SmRuGe (P4/nmm) was studied in DFT-r2SCAN, where its average volume per atom equals 20.6 Å3/atom. In experiments on SmRuGe (Pnma), the volume is 19.11 Å³/atom (diffraction).

Within r2SCAN+rVV10, KLaSi(CN2)4 (P21212) is found to have an average volume per atom of 16.3 Å3/atom.

FeCo3 (Pm-3m) was studied in DFT-r2SCAN, where its average volume per atom equals 11.1 Å3/atom.

SrMg2Zn3 (Cmmm) was studied in DFT-r2SCAN, where its average volume per atom equals 21.5 Å3/atom.

Hf2Pd3Zn (P4mm) was studied in DFT-r2SCAN, where its average volume per atom equals 16.7 Å3/atom.

LaCuOS (P4/nmm) was studied in HSE06+D3, where its average volume per atom equals 16.1 Å3/atom. As measured, it has a volume of 17.00 Å³/atom (diffraction).

Within HSE06+D3, CuZnAuSiTe4 (I-4) is found to have an average volume per atom of 26.7 Å3/atom.

Pt2Si (I4/mmm) was studied in DFT-r2SCAN, where its average volume per atom equals 15.5 Å3/atom. Experimentally, Pt2Si (I4/mmm) has a volume of 15.49 Å³/atom (diffraction).

Y3ScO6 (Ia-3) was studied in DFT-HSE06, where its average volume per atom equals 14.1 Å3/atom.

Within DFT-r2SCAN, HoFeO3 perovskite is found to have an average volume per atom of 11.1 Å3/atom. Experimentally, HoFeO3 (Pnma) has a volume of 11.22 Å³/atom (diffraction).

Within DFT-r2SCAN, MgCu2Ga3 (Immm) is found to have an average volume per atom of 15.5 Å3/atom.

HgIn2GeAs4 (I-42m) was studied in r2SCAN+rVV10, where its average volume per atom equals 26.6 Å3/atom.

Sc4Cu3Zn (P4/mmm) was studied in DFT-r2SCAN, where its average volume per atom equals 17.4 Å3/atom.

Ti8In4BN3 (P-3m1) was studied in DFT-r2SCAN, where its average volume per atom equals 14.8 Å3/atom.

Within r2SCAN+rVV10, AgPt2Se3 (P-3m1) is found to have an average volume per atom of 20.3 Å3/atom.

PbHg2O4 (C2/m) was studied in DFT-r2SCAN, where its average volume per atom equals 15.7 Å3/atom.

Within DFT-r2SCAN, Zn2NBr (Pna2_1) is found to have an average volume per atom of 18.0 Å3/atom.

Li5Cu6(P2O7)4 (P-1) was studied in r2SCAN+U, where its average volume per atom equals 10.7 Å3/atom.

KLuO2 (R-3m) was studied in DFT-HSE06, where its average volume per atom equals 15.4 Å3/atom.

Zr3Ni4Si4 (Immm) was studied in DFT-r2SCAN, where its average volume per atom equals 14.6 Å3/atom.

HfTiN2 (P4/mmm) was studied in r2SCAN+rVV10, where its average volume per atom equals 10.6 Å3/atom.

Within HSE06+D3, AsTeSe (C2/m) is found to have an average volume per atom of 25.9 Å3/atom.

NbAs3O8 (Pc) was studied in DFT-r2SCAN, where its average volume per atom equals 12.2 Å3/atom.

Within DFT-r2SCAN, Zr2CuSi4 (Cmcm) is found to have an average volume per atom of 16.0 Å3/atom.

Within r2SCAN+rVV10, Ga4Sb3P (P-43m) is found to have an average volume per atom of 26.1 Å3/atom.

Within DFT-r2SCAN, HfZrSb (P4/nmm) is found to have an average volume per atom of 22.2 Å3/atom.

Within r2SCAN+rVV10, K2AgIrBr6 (P-3m1) is found to have an average volume per atom of 30.8 Å3/atom.

Within vdW-DF3-opt2, HfSb (Cmcm) is found to have an average volume per atom of 22.7 Å3/atom.

1T-ZrSe2 (P-3m1) was studied in r2SCAN+rVV10, where its average volume per atom equals 25.6 Å3/atom.

hexagonal Ga2S3 was studied in DFT-r2SCAN, where its average volume per atom equals 22.0 Å3/atom. Experimentally, Ga2S3 (Cc) has a volume of 21.34 Å³/atom (294 K, diffraction).

Within DFT-r2SCAN, MgMnTiO4 (Imma) is found to have an average volume per atom of 11.2 Å3/atom.

Within DFT-r2SCAN, Mn2Pd5Au5 (C2/m) is found to have an average volume per atom of 16.0 Å3/atom.